* Sr4Co3C5 in P-1, no. 2: r2SCAN magnetization M 0.0 μB/atom
* Ba2Mn2O5 in Imma, no. 74: r2SCAN+U magnetization M 0.9 μB/atom
* EuZn2Si2 in I4/mmm, no. 139: r2SCAN magnetization M 1.4 μB/atom
* ZrFe3Si2 in C2/m, no. 12: r2SCAN magnetization M 0.0 μB/atom
* Mn3Ni12Sb in P4/mmm, no. 123: r2SCAN magnetization M 1.1 μB/atom
* KLiCuBr4 in P-1, no. 2: r2SCAN+rVV10 magnetization M 0.0 μB/atom
* Fe2CoSi in Pmmm: r2SCAN magnetization M 1.4 μB/atom [lab value: Fe2CoSi (F-43m): saturation moment per atom 1.3 μB (polycrystal, 1.8 K, SQUID magnetometry)]
* NiPt3 in Cmmm, no. 65: r2SCAN magnetization M 0.4 μB/atom
* Ce2Co2Ge2C in C2/m, no. 12: r2SCAN magnetization M 0.0 μB/atom
* CeAmZr2O7 in Imma, no. 74: r2SCAN+U magnetization M 0.6 μB/atom
* TaV6Al in Amm2, no. 38: r2SCAN magnetization M 0.0 μB/atom
* La3CoCu2 in Pnma, no. 62: r2SCAN magnetization M 0.0 μB/atom
* FeRhIr2 in I-4m2, no. 119: r2SCAN magnetization M 0.0 μB/atom
* Bi2MnSe4 in C2/m, no. 12: r2SCAN+rVV10 magnetization M 0.0 μB/atom
* ThHfCo2H6 in R-3m: r2SCAN magnetization M 0.2 μB/atom
* hcp Eu in P63/mmc: r2SCAN magnetization M 0.0 μB/atom